DFT results

triclinic Tl2Ba2W3O12 [P1, triclinic] / PBEsol / ΔHf: -2.25 eV atom⁻¹
monoclinic Cs4Al6O11 [C2/m, monoclinic] / r2SCAN / ΔHf: -2.75 eV atom⁻¹
tetragonal LaNi2Sn2 [P4/nmm, tetragonal] / r2SCAN / average volume per atom: 20.3 Å3/atom
hexagonal BaZnSi [P63/mmc, hexagonal] / HSE06 / average volume per atom: 27.1 Å3/atom; vs experimental value: volume 26.90 Å³/atom (diffraction)
monoclinic CoSi2O5 [P21, monoclinic] / r²SCAN+U / ΔHf: -2.65 eV atom⁻¹
monoclinic SnH4 [C2/c, monoclinic] / HSE06 / calculated Eg: 6.05 eV
monoclinic KFe(CN)2 [Cm, monoclinic] / r2SCAN / ΔHf: -0.01 eV atom⁻¹
orthorhombic ScTc [Pmma, orthorhombic] / r2SCAN / ΔHf: -0.03 eV atom⁻¹
monoclinic WSe2 [C2/m, monoclinic] / r²SCAN+rVV10 / ΔHf: -0.52 eV atom⁻¹; vs experimental value: WSe2 (P63/mmc): formation enthalpy -185.5 kJ/mol (powder, 298.15 K, fluorine combustion calorimetry)
tetragonal MgMnGe [P4/nmm, tetragonal] / PBE / calculated Eg: 0.00 eV
cubic Rh3Zn [Pm-3n, cubic] / r2SCAN / magnetic moment per atom: 0.52 μB per atom
triclinic Li3Fe3Te2O12 [P1, triclinic] / r2SCAN / maximum on-site magnetic moment: 3.81 μ_B / saturation magnetization: 0.28 T / lowest energy among non-FM spin configurations, referenced to FM: -122 meV per magnetic atom
monoclinic Cs2As4O7 [C2, monoclinic] / HSE06 / calculated Eg: 4.54 eV
monoclinic TlV3O8 [P21/m, monoclinic] / r2SCAN / high-frequency dielectric constant ε∞ (r2SCAN): 4.91
RbCuF6 [R-3m] / r2SCAN / ΔHf: -1.63 eV atom⁻¹
monoclinic LiMn2Ga2As4 [C2, monoclinic] / r2SCAN / magnetic moment per atom: 1.00 μB per atom